Task: estimate the HSE06 result for V2CoSi2 (space group Immm, No. 71).
Answer: mean atomic volume 12.2 Å3/atom

Task: estimate the MEAM (force field) result for AlN (aluminum nitride) (under uniaxial strain of +0.5% in the [0001] direction) (remark: without LO-TO splitting).
Answer: highest optical phonon frequency at Γ 801 1/cm
In experiments on AlN (F-43m), the highest zone-centre phonon is 646 cm⁻¹ (film, infrared spectroscopic ellipsometry).

Q: What does BEEF-vdW give for Sb2AsSe (space group C2/m, No. 12) (remark: doubtful: the cells may differ in a second way, such as a distortion that only some of them made, so their differences needn't come from the stated change)?
A: The average DOS within approximately ±0.4 eV of the Fermi level is 0.491 states/eV per atom.

Q: What does HISS give for Mg2Zn3STe4 (space group R3m, No. 160)?
A: The mean atomic volume is 28.5 Å3/atom.

Task: estimate the r2SCAN result for In3GaAlAs5 (space group Cm) (remark: doubtful).
Answer: static k value 14.1

Task: estimate the PBEsol result for RbK2InCl4 (space group P2/m) (-0.75% biaxial strain in the (001) plane).
Answer: computed direct band gap 3.389 eV

Q: What does PBEsol give for NbV3Pd8 (space group C2/m, No. 12) (remark: without LO-TO splitting)?
A: The highest optical phonon frequency at Γ is 233 1/cm.

Task: estimate the PET-MAD-S 1.6 (machine-learned potential) result for V2Re (space group P-3m1, No. 164).
Answer: shear modulus (VRH average) 77.78 GPa, Young's modulus (Voigt–Reuss–Hill average) 205.0 GPa, elastic tensor component C11 285.1 GPa, elastic tensor component C12 126.9 GPa, elastic tensor component C13 146.7 GPa and elastic tensor component C33 280.3 GPa

Task: estimate the PBEsol result for Ru2Ni (space group P-3m1, No. 164) (+2.4% (0001) biaxial strain).
Answer: resistivity ρ at 300 K 20.3 micro-ohm cm

Task: estimate the PBEsol result for TaIr2Cu (space group I4/mmm, No. 139).
Answer: formation energy per atom -0.43 eV atom⁻¹

Task: estimate the PET-OMat-S (machine-learned potential) result for AlNbMo4 (space group P-3m1, No. 164).
Answer: elastic tensor component C44 57.26 GPa, VRH Poisson's ratio 0.356, v_L (polycrystal) 5.728 km/s, aggregate shear-wave velocity V_S 2.707 km/s and Debye temperature (elastic) 359.6 K

Task: estimate the PET-MAD-S 1.6 (machine-learned potential) result for GaAl4As4Sb (space group I-4m2, No. 119).
Answer: bulk modulus K 63 GPa

Q: What does PET-OMat-S+D3(BJ) (machine-learned potential) give for Ga7As4Sb3 (space group R3m, No. 160)?
A: The lowest zone-centre optic mode frequency (negative when imaginary) is 27.80 1/cm, the mean κ_lat (T = 300 K) is 13.20 W/m·K, the 300 K lattice thermal conductivity (LTC) transverse to the c axis is 14.59 W/m·K, the c-axis lattice thermal conductivity at 300 K is 10.42 W/m·K and the mean κ_lat of the monoisotopic crystal at T = 300 K is 13.40 W/m·K.

Q: What does PET-OMat-S (machine-learned potential) give for γ''-NbNi3 (space group I4/mmm) (+1% uniaxial strain along [110]) (remark: without LO-TO splitting)?
A: The highest optical phonon frequency at Γ is 238 1/cm.

Task: estimate the HSE06 result for WMoGe2Si2 (space group Amm2, No. 38).
Answer: computed band gap 0.00 eV

Task: estimate the HSE03 result for Ti3Se2Te4 (space group P-3m1, No. 164).
Answer: computed band gap 0.00 eV